Cd4SSeTe2 in R3m by Stillinger-Weber (force field) → shear modulus (VRH average) 25.10 GPa, aggregate Young's modulus Y (VRH) 64.15 GPa, elastic tensor component C$_{11}$ 81.96 GPa, elastic tensor component C$_{12}$ 31.10 GPa, elastic tensor component C$_{13}$ 29.35 GPa, elastic tensor component C$_{33}$ 90.27 GPa
Zn$_3$Hg$_5$CdMg$_3$S$_{12}$ in P31m by PET-MAD-S 1.6 (machine-learned potential) → shear modulus (VRH average) 18.21 GPa, aggregate Young's modulus Y (VRH) 49.59 GPa, highest Γ-point phonon frequency of the simulation cell 368.8 cm^-1, energy of mixing ΔE$_{mix}$ (reference states: MgCd$_2$ZnS$_4$ and MgHg$_2$ZnS$_4$, both in space group P3m1) -0.061 meV/atom
SnSi$_4$CGe$_4$ in Imm2 by PET-OMAD-S (machine-learned potential) → shear modulus (VRH average) 45.33 GPa, aggregate Young's modulus Y (VRH) 115.4 GPa, Voigt-Reuss-Hill Poisson ratio ν$_{VRH}$ 0.273, theoretical Vickers hardness (H$_v$, empirical model) 6.845 GPa, polycrystalline longitudinal sound velocity 5.705 km s⁻¹, transverse wave speed c$_T$ in a polycrystalline solid 3.190 km s⁻¹
Ni$_3$P$_2$Cl$_2$ in C2/m by PET-OMat-S (machine-learned potential) → shear modulus (VRH average) 30.98 GPa, aggregate Young's modulus Y (VRH) 82.92 GPa, Voigt-Reuss-Hill Poisson ratio ν$_{VRH}$ 0.338, polycrystalline longitudinal sound velocity 5.117 km s⁻¹, transverse wave speed c$_T$ in a polycrystalline solid 2.530 km s⁻¹, θ$_D$ from elastic constants 341.8 K
SnSi$_6$Ge$_7$ in C2 by PET-OMat-S (machine-learned potential) → shear modulus (VRH average) 48.78 GPa, aggregate Young's modulus Y (VRH) 117.9 GPa
Sc3S2N in Immm by MACE-MPA-0 (machine-learned potential) → shear modulus (VRH average) 70.14 GPa, aggregate Young's modulus Y (VRH) 170.2 GPa, highest Γ-point phonon frequency of the simulation cell 382.7 cm^-1, energy of mixing ΔE$_{mix}$ (reference states: ScS and ScN, both in space group Fm-3m) 73.81 meV/atom, Voigt-Reuss-Hill Poisson ratio ν$_{VRH}$ 0.213, polycrystalline longitudinal sound velocity 7.122 km s⁻¹
PdAg$_3$Co$_{10}$ in Pm by MACE-MPA-0 (machine-learned potential) → shear modulus (VRH average) 70.03 GPa, aggregate Young's modulus Y (VRH) 182.9 GPa, highest Γ-point phonon frequency of the simulation cell 276.9 cm^-1, energy of mixing ΔE$_{mix}$ (reference states: Co$_5$Pd$_2$ and Co$_5$Ag$_2$, both in space group R-3m) 3.209 meV/atom, Voigt-Reuss-Hill Poisson ratio ν$_{VRH}$ 0.306, polycrystalline longitudinal sound velocity 5.180 km s⁻¹
Y$_3$SbP$_2$ in Immm by MACE-MPA-0 (machine-learned potential) → shear modulus (VRH average) 50.52 GPa, aggregate Young's modulus Y (VRH) 124.5 GPa, highest Γ-point phonon frequency of the simulation cell 263.5 cm^-1, energy of mixing ΔE$_{mix}$ (reference states: YSb and YP, both in space group Fm-3m) 55.14 meV/atom, Voigt-Reuss-Hill Poisson ratio ν$_{VRH}$ 0.233, polycrystalline longitudinal sound velocity 5.403 km s⁻¹
Bi2RuFeO6 in R3 by MACE-MPA-0 (machine-learned potential) → shear modulus (VRH average) 37.69 GPa, aggregate Young's modulus Y (VRH) 97.21 GPa, elastic tensor component C$_{11}$ 121.8 GPa, elastic tensor component C$_{12}$ 51.61 GPa, elastic tensor component C$_{13}$ 56.87 GPa, elastic tensor component C$_{33}$ 119.3 GPa
CsRbAg4I6 in Amm2 by PET-OMAD-S (machine-learned potential) → shear modulus (VRH average) 5.02 GPa, aggregate Young's modulus Y (VRH) 12.94 GPa, highest Γ-point phonon frequency of the simulation cell 153.8 cm^-1, energy of mixing ΔE$_{mix}$ (reference states: CsAg$_2$I$_3$ and RbAg$_2$I$_3$, both in space group Cmcm) 0.457 meV/atom, Voigt-Reuss-Hill Poisson ratio ν$_{VRH}$ 0.290, polycrystalline longitudinal sound velocity 1.818 km s⁻¹
Sn$_2$Zn$_3$MgO$_8$ in R-3m by rigid-ion Morse (force field) → shear modulus (VRH average) 49.87 GPa, aggregate Young's modulus Y (VRH) 135.2 GPa, energy of mixing ΔE$_{mix}$ (reference states: Zn$_2$SnO$_4$ and Mg$_2$SnO$_4$, both in space group Fd-3m) 0.675 meV/atom, Voigt-Reuss-Hill Poisson ratio ν$_{VRH}$ 0.355, polycrystalline longitudinal sound velocity 6.016 km s⁻¹, transverse wave speed c$_T$ in a polycrystalline solid 2.851 km s⁻¹
YScB4 in Immm by MACE-MPA-0 (machine-learned potential) → shear modulus (VRH average) 150.0 GPa, aggregate Young's modulus Y (VRH) 353.5 GPa, highest Γ-point phonon frequency of the simulation cell 685.8 cm^-1, energy of mixing ΔE$_{mix}$ (reference states: ScB$_2$ and YB$_2$, both in space group P6/mmm) 40.72 meV/atom, Voigt-Reuss-Hill Poisson ratio ν$_{VRH}$ 0.178, polycrystalline longitudinal sound velocity 9.238 km s⁻¹
AlGa4AsSb4 in Cm by PET-OMAD-S (machine-learned potential) → shear modulus (VRH average) 29.23 GPa, aggregate Young's modulus Y (VRH) 73.59 GPa, highest Γ-point phonon frequency of the simulation cell 326.0 cm^-1, energy of mixing ΔE$_{mix}$ (reference states: Ga$_5$AsSb$_4$ and Al$_5$AsSb$_4$, both in space group Cm) 7.088 meV/atom, Voigt-Reuss-Hill Poisson ratio ν$_{VRH}$ 0.259, theoretical Vickers hardness (H$_v$, empirical model) 4.414 GPa
NiIrGe$_2$ in Pmn2$_1$ by MACE-MPA-0 (machine-learned potential) → shear modulus (VRH average) 61.14 GPa, aggregate Young's modulus Y (VRH) 161.5 GPa
MoW$_2$Si$_6$ in Fmmm by PET-OMat-S (machine-learned potential) → shear modulus (VRH average) 157.9 GPa, aggregate Young's modulus Y (VRH) 379.0 GPa
HgTe in F-43m by r²SCAN (remark: doubtful: the k-mesh, or the interpolation on it, may be too coarse) → shear modulus (VRH average) 9.91 GPa, aggregate Young's modulus Y (VRH) 27.46 GPa, elastic tensor component C$_{11}$ 47.01 GPa, elastic tensor component C$_{12}$ 36.62 GPa, elastic tensor component C$_{44}$ 15.23 GPa, Voigt-Reuss-Hill Poisson ratio ν$_{VRH}$ 0.386 [experiment: shear modulus = 14.6 GPa (290 K, Hill average from single-crystal stiffnesses), Young's modulus = 39.4 GPa (290 K, Hill average from single-crystal stiffnesses), C11 = 54.8 GPa (zincblende, 290 K), C12 = 36.76 GPa (single crystal, 290 K, ultrasonic), C44 = 20.4 GPa (single crystal, 290 K), Poisson's ratio = 0.344 (isotropic average of measured elastic constants)]
BiSb$_3$Se$_2$Te$_3$S in Cm by PET-OMAD-S+D3(BJ) (machine-learned potential) → shear modulus (VRH average) 20.78 GPa, aggregate Young's modulus Y (VRH) 53.96 GPa, highest Γ-point phonon frequency of the simulation cell 183.1 cm^-1, energy of mixing ΔE$_{mix}$ (reference states: BiSb$_3$Se$_2$Te$_4$ and BiSb$_3$Se$_2$S$_4$, both in space group Cm) 13.52 meV/atom, Voigt-Reuss-Hill Poisson ratio ν$_{VRH}$ 0.299
cesium strontium chloride (CsSrCl$_3$) in Cmcm by PBE → shear modulus (VRH average) 7.52 GPa, aggregate Young's modulus Y (VRH) 19.68 GPa, Voigt-Reuss-Hill Poisson ratio ν$_{VRH}$ 0.308, polycrystalline longitudinal sound velocity 2.985 km s⁻¹, transverse wave speed c$_T$ in a polycrystalline solid 1.571 km s⁻¹, θ$_D$ from elastic constants 159.0 K
NiPdSi2 in Pmn21 by PET-OMat-S (machine-learned potential) → shear modulus (VRH average) 56.45 GPa, aggregate Young's modulus Y (VRH) 150.4 GPa
ZnCdGeO$_4$ in Pmma by MACE-MPA-0 (machine-learned potential) → shear modulus (VRH average) 53.15 GPa, aggregate Young's modulus Y (VRH) 141.5 GPa, highest Γ-point phonon frequency of the simulation cell 703.2 cm^-1, Voigt-Reuss-Hill Poisson ratio ν$_{VRH}$ 0.331, polycrystalline longitudinal sound velocity 5.872 km s⁻¹, transverse wave speed c$_T$ in a polycrystalline solid 2.953 km s⁻¹
BiSbTe$_3$ in P2/m by SevenNet-l3i5+D3(BJ) (machine-learned potential) → shear modulus (VRH average) 16.09 GPa, aggregate Young's modulus Y (VRH) 42.24 GPa, Voigt-Reuss-Hill Poisson ratio ν$_{VRH}$ 0.313
NiPt$_5$VHfSi$_8$ in Pm by SevenNet-l3i5 (machine-learned potential) → shear modulus (VRH average) 38.62 GPa, aggregate Young's modulus Y (VRH) 107.2 GPa, highest Γ-point phonon frequency of the simulation cell 407.4 cm^-1, energy of mixing ΔE$_{mix}$ (reference states: Hf$_2$Pt$_5$NiSi$_8$ and V$_2$Pt$_5$NiSi$_8$, both in space group Pm) -13.01 meV/atom, Voigt-Reuss-Hill Poisson ratio ν$_{VRH}$ 0.388, polycrystalline longitudinal sound velocity 4.537 km s⁻¹
Sn$_3$CaTe$_4$ in Pm-3m by LDA → shear modulus (VRH average) 28.06 GPa, aggregate Young's modulus Y (VRH) 71.16 GPa, Voigt-Reuss-Hill Poisson ratio ν$_{VRH}$ 0.268, polycrystalline longitudinal sound velocity 3.813 km s⁻¹, transverse wave speed c$_T$ in a polycrystalline solid 2.147 km s⁻¹, θ$_D$ from elastic constants 226.6 K
Ga2TeSe in P3m1 by MACE-MPA-0+D3(BJ) (machine-learned potential) → shear modulus (VRH average) 18.56 GPa, aggregate Young's modulus Y (VRH) 46.27 GPa, elastic tensor component C$_{11}$ 70.75 GPa, elastic tensor component C$_{12}$ 21.82 GPa, elastic tensor component C$_{13}$ 14.43 GPa, elastic tensor component C$_{33}$ 41.82 GPa
NbTaAs$_3$P in Cm by MACE-MPA-0 (machine-learned potential) → shear modulus (VRH average) 75.41 GPa, aggregate Young's modulus Y (VRH) 193.2 GPa, highest Γ-point phonon frequency of the simulation cell 295.3 cm^-1, energy of mixing ΔE$_{mix}$ (reference states: Nb$_2$As$_3$P and Ta$_2$As$_3$P, both in space group C2/m) -5.159 meV/atom
GaAlFeMnF$_{10}$ in Cm by SevenNet-l3i5 (machine-learned potential) → shear modulus (VRH average) 37.94 GPa, aggregate Young's modulus Y (VRH) 98.98 GPa, highest Γ-point phonon frequency of the simulation cell 642.0 cm^-1, energy of mixing ΔE$_{mix}$ (reference states: MnFeGa$_2$F$_{10}$ and MnFeAl$_2$F$_{10}$, both in space group C2/m) 3.724 meV/atom
cubic barium stannate by PBE → shear modulus (VRH average) 88.45 GPa, aggregate Young's modulus Y (VRH) 217.5 GPa, elastic tensor component C$_{11}$ 250.5 GPa, elastic tensor component C$_{12}$ 75.82 GPa, elastic tensor component C$_{44}$ 89.18 GPa, Voigt-Reuss-Hill Poisson ratio ν$_{VRH}$ 0.230 [experiment: shear modulus = 99.9 GPa (cubic, ceramic), Young's modulus = 244 GPa (cubic, ceramic), Poisson's ratio = 0.221 (polycrystal, 95% dense, ultrasonic pulse-echo)]
ordered In$_{0.25}$Al$_{0.75}$Sb in Pmm2 by MACE-MPA-0 (machine-learned potential) → shear modulus (VRH average) 22.48 GPa, aggregate Young's modulus Y (VRH) 58.44 GPa, Voigt-Reuss-Hill Poisson ratio ν$_{VRH}$ 0.300, theoretical Vickers hardness (H$_v$, empirical model) 3.395 GPa, polycrystalline longitudinal sound velocity 4.166 km s⁻¹, transverse wave speed c$_T$ in a polycrystalline solid 2.228 km s⁻¹
BiScLi$_2$S$_4$ in C2/m by PET-OMat-S+D3(BJ) (machine-learned potential) → shear modulus (VRH average) 35.60 GPa, aggregate Young's modulus Y (VRH) 88.14 GPa, Voigt-Reuss-Hill Poisson ratio ν$_{VRH}$ 0.238, polycrystalline longitudinal sound velocity 4.872 km s⁻¹, transverse wave speed c$_T$ in a polycrystalline solid 2.857 km s⁻¹, θ$_D$ from elastic constants 354.3 K
ordered Sn$_{0.25}$Si$_{0.75}$O$_2$ in C2 by rigid-ion Morse (force field) → shear modulus (VRH average) 21.68 GPa, aggregate Young's modulus Y (VRH) 37.69 GPa
RbCs$_5$O$_2$Br$_2$ in I4/mmm by MACE-MPA-0 (machine-learned potential) → shear modulus (VRH average) 10.17 GPa, aggregate Young's modulus Y (VRH) 25.82 GPa, highest Γ-point phonon frequency of the simulation cell 253.6 cm^-1, Voigt-Reuss-Hill Poisson ratio ν$_{VRH}$ 0.269, polycrystalline longitudinal sound velocity 2.835 km s⁻¹, transverse wave speed c$_T$ in a polycrystalline solid 1.593 km s⁻¹
Ni$_6$Pt$_2$Co$_6$FeMn in I-42m by MACE-MPA-0 (machine-learned potential) → shear modulus (VRH average) 102.1 GPa, aggregate Young's modulus Y (VRH) 260.9 GPa, highest Γ-point phonon frequency of the simulation cell 253.0 cm^-1, energy of mixing ΔE$_{mix}$ (reference states: FeCo$_3$PtNi$_3$ and MnCo$_3$PtNi$_3$, both in space group P-4m2) -3.145 meV/atom